DFT results

According to EAM (force field), a (001)-oriented Au6Ag surface (C2/m) (12.7 Å thick film) has a surface energy of 1.28 J/m^2.

According to HSE06@PBE, a sheet of Sb2SeTe2 (R3m) (1 layer) has a calculated minimum direct energy gap of 1.280 eV. When bulk Sb2SeTe2 (R-3m) is measured, the band gap is 0.34 eV (296 K, optical transmission).

At the DFT-PBEsol level, Ga2AlPSb2 (P3m1) shows a volume per atom of 25.9 A^3/atom.

According to DFT-PBEsol, SbSeI (Pnma) has a crystallographic density Dx of 5.442 g/cm^3, a mean nearest-neighbor separation of 2.817 angstrom, a unit cell dimension a of 10.29 angstrom, a unit-cell edge length b of 4.107 angstrom, a c-axis length of 9.464 angstrom and an average distance from Se to its 3 nearest neighbors of 2.747 angstrom. When SbSeI (Pnma) is measured, the density is 5.88 g/cm³ (298 K, X-ray) and a = 8.698, b = 4.127, c = 10.412 Å (structure determination, on the paper's own axes).

According to DFT-r2SCAN, a neutral B vacancy in TiB (Pnma) (32-atom cell) has an electronic DOS in a window of about ±0.4 eV centered on the Fermi energy of 0.539 states/eV per atom.

According to DFT-PBEsol, ordered Hf1.5Zr1.5N4 (R-3m) has a me* of 0.25 m_0.

According to PBE+D3(BJ), an ultrathin sheet of ordered Hf0.5Zr0.5S2 (P21/m) (number of layers: 1) has a cleaving energy of 0.40 J/m^2.

According to optB88-vdW, a sheet of ScSbSTe2 (R3m) (2 layers) (remark: doubtful) has an ionisation energy of 3.42 eV.

According to DFT (LDA), a (010)-oriented ordered SnS0.5Te0.5 surface (Cm) (6.4 Å thick film) has a CBM depth below vacuum of 4.23 eV.

According to DFT (LDA), TaNb2MoAl12 (Pmmm) (remark: doubtful: it includes the strain energy of another functional's geometry) has a formation energy of -0.37 eV/atom.

According to DFT (LDA), GeSi2 (P3m1) has a unit cell dimension a of 3.871 angstrom and a c-axis length of 18.94 angstrom.

At the DFT-PBEsol level, a (11-20)-oriented ScInAlN3 surface (P3m1) (6.2 Å thick film) shows a mean nearest-neighbor separation of 2.016 angstrom, a slab thickness d between the centres of the outermost atoms of 4.869 angstrom and a min. internuclear distance of 1.908 angstrom.

At the DFT-PBE level, a neutral B interstitial in cristobalite-type BPO4 (I-4) (30-atom cell) shows a cell spin magnetic moment of 1 Bohr magnetons and a largest atomic spin magnetic moment of 0.239 Bohr magnetons.

At the DFT-PBE level, B33 ZrNi (remark: doubtful: it includes the strain energy of another functional's geometry) shows a formation energy of -0.46 eV/atom. In experiments on it, the formation enthalpy is -101 kJ/mol (298 K, direct synthesis calorimetry).

At the DFT-PBE level, the (010) surface of HfZr2CN2 (Imm2) (4.6 Å film) shows a mean nearest-neighbor separation of 2.215 angstrom, a slab thickness d between the centres of the outermost atoms of 2.375 angstrom and a min. internuclear distance of 2.171 angstrom.

At the DFT-PBE level, the neutral Ir vacancy in WIrO4 (I41md) (24-atom host supercell, chemical potentials taken from the elemental phases) shows a formation enthalpy of -2.33 eV.

At the DFT-PBE level, a neutral H interstitial in GaP (R-3m) (28-atom simulation cell) shows a maximum displacement of a host atom from its unrelaxed position of 0.430 angstrom.

At the EAM (force field) level, a (11-20)-oriented Ag2CuAl surface (P3m1) (8.5 Å thick film) shows a surface energy of 1.20 J/m^2.

At the DFT-PBE level, Na3LiNb4O12 (R3) shows a calculated VBM–CBM gap of 2.97 eV.

At the PBEsol+D3(BJ) level, an ultrathin sheet of Ge2CO2 (I-4m2) (number of layers: 1) shows a CBM depth below vacuum of 5.77 eV.

At the DFT (LDA) level, an ultrathin sheet of BiSbSe3 (R3m) (number of layers: 1) shows a calculated minimum direct energy gap of 1.016 eV.

According to DFT-PBE, HgTiN2 (P3m1) has a calculated largest eigenvalue gap in the neighborhood of the Fermi level of 1.106 eV and a calculated highest occupied to lowest unoccupied eigenvalue gap of 1.106 eV.

According to HSE06@PBE, defect chalcopyrite ZnGa2S4 (I-4) has a calculated largest eigenvalue gap in the neighborhood of the Fermi level of 3.266 eV and a calculated highest occupied to lowest unoccupied eigenvalue gap of 3.266 eV.

According to DFT-PBEsol, a (010)-oriented ordered Hf0.5Ti0.5C surface (Pmmn) (4.5 Å thick film) (remark: doubtful: it includes the strain energy of another functional's geometry) has a surface energy of 2.10 J/m^2.

At the DFT-PBE level, TaMoCN (P3m1) shows an electronic DOS in a window of about ±0.2 eV centered on the Fermi energy of 0.277 states/eV per atom and an average Fermi velocity of 3.596 10⁵ m/s.

At the DFT-PBE level, a (11-20)-oriented hexagonal CdTe surface (9.4 Å thick film) shows a CBM depth below vacuum of 3.86 eV. Measurements on CdTe (cubic, F-43m) find an electron affinity of 4.28 eV.

At the DFT-PBEsol level, Zr3CN (R-3) shows a volume per atom of 14.6 A^3/atom.

According to r2SCAN+D3(BJ), substitutional As on the Se site (next to 3 Hf) in HfTaSe4 (P-3m1) (substitution level 1/16) has a substitution energy E_sub of 1.97 eV.

At the DFT-PBE level, ordered Sn0.125Ge0.875 (P-43m) shows an electronic DOS in a window of about ±0.4 eV centered on the Fermi energy of 0.064 states/eV per atom.

At the DFT-PBEsol level, the (11-20) surface of delafossite PdCoO2 (R-3m) (8.6 Å film) shows a work function of 4.58 eV. In the lab, PdCoO2 (R-3m) shows a work function of 7.8 eV (single crystal, (0001) face, scanning tunnelling microscopy).

At the DFT-r2SCAN level, CaCdNi5Zn5 (P3m1) shows a volume per atom of 14.5 A^3/atom.

According to HSE06@PBE, Zr substituting for Hf (site 3 of 3) in Hf3S5Se (P3m1) (1 in 12) has a calculated largest eigenvalue gap in the neighborhood of the Fermi level of 1.390 eV and a calculated highest occupied to lowest unoccupied eigenvalue gap of 1.390 eV. Measurements on undoped Hf3S5Se (alloy, P-3m1) find a band gap of 1.73 eV (300 K, optical absorption edge).